Simulation summary

Compound  Symmetry  System  lab value  Method  Remark  V/N [Å^3/atom]
SrPdCu₄  No. 187  -  -  optB86b-vdW  -  16.3
CaAs₃  No. 12  -  CaAs3 (P-1): volume 22.86 Å³/atom (diffraction)  r²SCAN  -  23.4
HfIrCu  Cmcm  -0.75% biaxial strain in the (010) plane  -  PBEsol  -  15.7
Hf₃Zn₂CdGa₆  No. 12  -  -  PET-OMat-S (machine-learned potential)  -  17.3
K₂PdF₃Cl  No. 38  -  -  mBEEF  -  20.5
MgCd₂Zn₄O₇  No. 8  -  -  PBEsol  -  10.6
PdAl₂Se₄  No. 111  -  -  r²SCAN  -  24.3
CuNiH₃  No. 221  -  -  PET-OMat-S (machine-learned potential)  -  6.6
OsB (osmium monoboride)  No. 109  -  -  LDA  -  10.2
ZnPtSn  No. 216  -  -  WC  -  19.7
černýite (copper cadmium tin sulfide)  -  pressure: 1.5 GPa  -  PBEsol  -  20.3
zinc silicate-III  No. 62  -  Zn2SiO4 (R-3): volume 12.42 Å³/atom (diffraction)  PET-OMat-S (machine-learned potential)  -  13.0
TiRh₂Zn  No. 123  -  -  LDA  -  13.4
Ba3SnTe4  Pm-3m  -  -  PBEsol  -  39.7
CuPt-ordered In₀.₅Al₀.₅P  -  pressure: 3 GPa  -  SevenNet-0 (machine-learned potential)  -  22.6
NaAgCdSiTe4  I-4  -  -  HISS  -  33.0
TiCoPtGa  No. 119  -  -  LDA  -  13.0
Sr₆AsN  No. 12  -  -  r²SCAN+D3(BJ)-ATM  -  39.2
B1 zinc oxide  -  -0.5% [001] uniaxial strain  unstrained ZnO (P63mc): volume 11.90 Å³/atom (298 K, diffraction)  LDA  -  9.3
BaAg₂Br₈  No. 97  -  -  PET-MAD-S 1.6 (machine-learned potential)  doubtful: it relaxed to a cell whose proportions differ from the given one's by over 8%  34.0
Sr₂Sn  No. 225  pressure: 2 GPa  Sr2Sn (Pnma) at ambient pressure: volume 37.94 Å³/atom (diffraction)  PBEsol  -  38.7
Rh₄NiRuAl₆  No. 139  -  -  PET-OMat-S (machine-learned potential)  -  13.3
α-copper indium diselenide  -  -1.6% [110] uniaxial strain  unstrained CuInSe2 (I-42d): volume 24.26 Å³/atom (diffraction)  PET-MAD-S 1.6 (machine-learned potential)  -  24.5
In2Al5Sb4As3  R3m  -  -  N12  -  27.5
LiZrSe2  P-3m1  -1.5% uniaxial strain along [0001]  -  MACE-MPA-0 (machine-learned potential)  -  20.2
Co₆N  No. 162  -  -  HSE06  -  11.5
Pd4AuSn  C2/m  +0.75% uniaxial strain along [001]  -  HSEsol  -  15.6
Ge₂SnS₂Te  No. 156  -  -  rev-vdW-DF2  -  25.2
CuZnSn2O6  R3  -  -  PBEsol  -  11.3
K3NaMoWO8  P3m1  -0.5% uniaxial strain along [11-20]  -  HSE06  -  17.6
ZrGaSi  No. 187  -  -  r²SCAN  -  17.1
ScAlPAs  R3m  -  -  r²SCAN  -  24.4